Simulation summary

| Formula | Symmetry | Case | Theory | Calculated Eg [eV] | lab value |
|---|---|---|---|---|---|
| Al7Ru | Cmmm | - | HSE12 | 0.00 | - |
| AsBi3Nb3Ta | Pmm2 | -1.2% uniaxial strain along [010] | HSE06 hybrid DFT | 0.00 | - |
| Nb5Ru3 | P4/mmm | - | HSEsol | 0.00 | - |
| TiV4W | F-43m | -1% biaxial strain in the (001) plane | HSEsol | 0.00 | - |
| LuO3Y | Pnma | +4.5% biaxial strain in the (001) plane | r²SCAN+D3(BJ)-ATM | 4.57 | - |
| AlIrRuTa | Pmmm | - | WC | 0.00 | - |
| Hf2N6Ti3Zr | C2/m | -1.6% uniaxial strain along [100] | r²SCAN+SOC | 0.00 | - |
| MnS2 | R-3m | +3.6% biaxial strain in the (0001) plane | PBEsol+DMFT | 0.72 | unstrained MnS2 (Pa-3): band gap = 2.0 eV (approximate value quoted from Zhou et al.) |